{"compound": "Cu2VSeS3", "space_group": "No. 8", "method": "r2SCAN+D3(BJ)", "volume [Å³/atom]": 20.8}
{"compound": "NbSn2Se6", "space_group": "C2/m", "method": "LDA", "density of states within about 0.2 eV of the Fermi level [states/eV per atom]": 0.260}
{"compound": "Pd2PtC2", "space_group": "C2", "system": "-3% biaxial strain in the (010) plane", "method": "HSE06", "density of states within about 0.2 eV of the Fermi level [states/eV per atom]": 0.277, "energy relative to the unstrained cell [meV/atom]": 14.03, "mean in-plane stress, positive in tension [GPa]": -6.596}
{"compound": "1T-NbSe2", "space_group": "No. 164", "system": "ε_[1-100] = +1.2%, uniaxial", "method": "r2SCAN+rVV10+SOC", "density of states within about 0.2 eV of the Fermi level [states/eV per atom]": 0.609, "mean Fermi velocity [10⁵ m/s]": 4.465}
{"compound": "TiPd2", "space_group": "I4/mmm", "system": "+1.5% uniaxial strain along [100]", "method": "MACE-MPA-0 (machine-learned potential)", "energy relative to the unstrained cell [meV/atom]": -0.097, "uniaxial stress, positive in tension [GPa]": -0.130}
{"compound": "La3Y2GaO9", "space_group": "P3m1", "method": "PBEsol", "hole mass (harmonic mean over directions) [m_e]": 6.534}
{"compound": "Cu2MnZrS4 (copper manganese zirconium sulfide)", "space_group": "No. 42", "method": "PBEsol", "magnetic moment [μB/atom]": 0.00}
{"compound": "BiVSe4 (bismuth vanadium selenide)", "space_group": "No. 12", "method": "rev-vdW-DF2", "density [g/cm³]": 6.612, "mean distance to the nearest neighbour [Å]": 2.571, "lattice constant a [Å]": 12.90, "lattice constant b [Å]": 3.664, "lattice constant c [Å]": 7.007, "β of the conventional cell [°]": 119.1}
{"compound": "V-Cr compound V5Cr3", "space_group": "No. 123", "method": "mBEEF", "reflectance at 589 nm [%]": 58.96, "refractive index at 589 nm": 3.858, "extinction coefficient at 589 nm": 3.742, "refractive index at 193 nm": 0.574, "extinction coefficient at 193 nm": 2.423}
{"compound": "MgCdHfO4 (magnesium cadmium hafnium oxide)", "space_group": "No. 74", "system": "using the MgZnHfO4 cell parameters", "method": "HSE06", "calculated band gap [eV]": 4.81}
{"compound": "C11H20N2O3", "space_group": "No. 1", "system": "at 4 GPa", "method": "optB88-vdW", "remark": "doubtful", "hole mass (harmonic mean over directions) [m_e]": 3.574}
{"compound": "Ca3RhCu", "space_group": "P21/m", "system": "-1.6% biaxial strain in the (100) plane", "method": "MACE-MPA-0 (machine-learned potential)", "volume [Å³/atom]": 25.0}
{"compound": "Pt-Ni-Cu compound PtNi3Cu2", "space_group": "No. 164", "method": "optB88-vdW", "magnetic moment [μB/atom]": 0.24}
{"compound": "Fe4CoZn5", "space_group": "P4/mmm", "method": "PBEsol", "remark": "doubtful", "magnetocrystalline anisotropy (positive for an easy axis) [meV/atom]": -0.062}
{"compound": "In2SnC (indium tin carbide)", "space_group": "No. 194", "method": "HSE06", "formation energy [eV/atom]": 0.68}
{"compound": "HfNb2AlC2 (hafnium niobium aluminum carbide)", "space_group": "No. 194", "method": "PBEsol", "density of states within about 0.4 eV of the Fermi level [states/eV per atom]": 0.299}
{"compound": "NbSeSH", "space_group": "No. 160", "system": "ε_[11-20] = -3%, uniaxial", "method": "PET-OMat-S+D3(BJ) (machine-learned potential)", "volume [Å³/atom]": 15.3}
{"compound": "ceria (CeO2)", "space_group": "Fm-3m", "method": "HSE06", "volume [Å³/atom]": 13.1, "experiment": "volume 13.18 Å³/atom (298 K, diffraction)"}
{"compound": "Pt-Pd-Zn compound PtPd2Zn6", "space_group": "No. 12", "system": "(001)-plane biaxial strain: -1.5%", "method": "BEEF-vdW", "density of states within about 0.2 eV of the Fermi level [states/eV per atom]": 0.261}
{"compound": "BaCrPO6", "space_group": "P312", "system": "on the lattice of BaMoPO6", "method": "r²SCAN", "mean distance to the nearest neighbour [Å]": 1.869, "mean distance from the Cr site to its 6 nearest neighbours [Å]": 1.906}
{"compound": "BaAgCl6 (barium silver chloride)", "space_group": "No. 166", "method": "r²SCAN", "volume [Å³/atom]": 26.1}
{"compound": "Np-Al-Ga compound NpAlGa", "space_group": "No. 194", "method": "HISS", "remark": "doubtful: it includes the strain energy of another functional's geometry", "energy relative to the P6/mmm order with 20% unlike pairs [meV/atom]": 7.511}
{"compound": "WSi2", "space_group": "Pnma", "system": "+1.6% biaxial strain in the (001) plane", "method": "HSE06", "volume [Å³/atom]": 14.4, "experiment": "unstrained WSi2 (I4/mmm): volume 13.48 Å³/atom (diffraction)"}
{"compound": "CsRbNiC2 (cesium rubidium nickel carbide)", "space_group": "No. 187", "method": "HISS+SOC", "electron effective mass [m_e]": 0.44}
{"compound": "GaPdMn2N (gallium palladium manganese nitride)", "space_group": "No. 123", "system": "using the FePdMn2N cell parameters", "method": "optB88-vdW+SOC", "magnetic moment [μB/atom]": 1.14}
{"compound": "CaGeTe2", "space_group": "No. 123", "method": "optB88-vdW", "electron effective mass [m_e]": 0.11}
{"compound": "Sc2SiO5", "space_group": "No. 62", "method": "PBEsol", "formation energy [eV/atom]": -3.34}
{"compound": "Rb3NiH6 (rubidium nickel hydride)", "space_group": "No. 225", "method": "PET-OMat-S (machine-learned potential)", "bulk modulus [GPa]": 18}
{"compound": "Ta-Nb-Mo compound Ta4Nb4Mo", "space_group": "No. 139", "method": "r²SCAN", "formation energy [eV/atom]": -0.05}
{"compound": "Ga5In3N7As", "space_group": "No. 156", "method": "r2SCAN+rVV10", "density [g/cm³]": 6.394, "mean distance to the nearest neighbour [Å]": 2.020, "lattice constant a [Å]": 3.394, "lattice constant c [Å]": 22.54, "mean distance from the In site to its 4 nearest neighbours [Å]": 2.129}
{"compound": "Cd7STe6", "space_group": "No. 119", "method": "r²SCAN", "hole mass (harmonic mean over directions) [m_e]": 0.228}
{"compound": "Fe-Pt compound Fe5Pt3", "space_group": "No. 119", "system": "at 6 GPa", "method": "MS1", "magnetic moment [μB/atom]": 1.93}